Crystal & Symmetry & Case & Functional & Remark & Work function [eV] & experiment \\
\hline
Ta2TiC3 & #71 & (001) surface, 9.4 Å film & PBE & - & 4.11 & - \\
body-centered cubic lithium metal & - & (110) surface, 4.9 Å film & PBE & - & 3.38 & Li (Im-3m): work function 2.9 eV \\
orthorhombic MnCoSi & - & (010) surface, 3.6 Å film & PBEsol & - & 4.60 & - \\
Heusler LiPd2Ga & - & (110) surface, 10.5 Å film & LDA & - & 4.29 & - \\
hcp zinc & - & (0001) surface, 12.4 Å film & PBE+D3(BJ) & - & 4.05 & work function 4.4 eV (single crystal, (0001) face, photoemission) \\
PdSe2 & Pa-3 & (010) surface, 12.5 Å film & RPBE & - & 4.71 & PdSe2 (puckered pentagonal layered, Pbca): work function 4.88 eV (film, 20 layers, Kelvin probe force microscopy) \\
TiIrSi2 & #31 & (100) surface, 5.9 Å film & r2SCAN & - & 4.68 & - \\
cadmium tin arsenide & #166 & (11-20) surface, 8.0 Å film & PBEsol & - & 4.68 & - \\
beta-silver(I) selenide & - & (001) surface, 11.5 Å film & PBE & - & 4.86 & - \\
LaCuGe & #194 & (11-20) surface, 4.3 Å film & PBEsol & - & 3.49 & - \\
HfNi2Si2 & #139 & (100) surface, 7.4 Å film & PBE & - & 4.67 & - \\
VSn2S3Se3 & Cm & sheet, 2 layers & LDA & doubtful & 5.69 & - \\
CrB-type BaPb & - & (001) surface, 12.0 Å film & AM05 & - & 2.41 & - \\
ordered Hf0.5Zr0.5C & #166 & (10-10) surface, 5.7 Å film & PBE & doubtful & 3.92 & - \\
tetragonal WSi2 & I4/mmm & (001) surface, 7.9 Å film & PBE & - & 4.52 & WSi2 (I4/mmm): work function 4.62 eV \\
ScVTe10 & #38 & 2D sheet, 1 layer & PBE+D3(BJ) & doubtful & 4.81 & - \\
germanium diselenide & #164 & 2D sheet, 2 layers & PBE+D3(BJ) & - & 5.52 & - \\
CaAg4Bi2 & R-3m & (10-10) surface, 5.6 Å film & PBE & - & 4.11 & - \\
ZrTaSnSe6 & - & 2D sheet & PBEsol & - & 5.41 & - \\
Ti3CN2 & #71 & (010) surface, 8.5 Å film & optB88-vdW & - & 3.48 & - \\
VO2(B) & C2/m & (100) surface, 17.2 Å film & r2SCAN & - & 4.92 & VO2 (P21/c): work function 4.81 eV \\
PdNiSi2 & #31 & (010) surface, 10.7 Å film & WC & - & 4.71 & - \\
FeB-type MnB & Pnma & (001) surface, 8.1 Å film & PBEsol & - & 4.93 & - \\
CaCO & - & thin (100)-oriented layer, about 9 Å thick, with Ge for the outermost C & LDA & - & 3.94 & - \\
WMo2 & #69 & (010) surface, 9.0 Å film & PBE & - & 4.69 & - \\
marcasite-type iron diselenide & #58 & (100) surface, 11.8 Å film & r2SCAN & - & 4.66 & - \\
ScAuGe & P63mc & (11-20) surface, 6.5 Å film & PBEsol & - & 4.42 & - \\
TiCd & P4/nmm & (100) surface, 10.0 Å film & r2SCAN & - & 3.62 & - \\
NbVN2 & #187 & (11-20) surface, 4.3 Å film & PBE & - & 3.76 & - \\
Sr2Pb3 & #127 & (100) surface, 12.6 Å film & r²SCAN+D3(BJ) & - & 3.10 & - \\
BaPtSb & #187 & (11-20) surface, 9.2 Å film & PBE & - & 3.48 & - \\
MnFe2Si & Fm-3m & (110) surface, 7.8 Å film & PBEsol & doubtful & 4.94 & - \\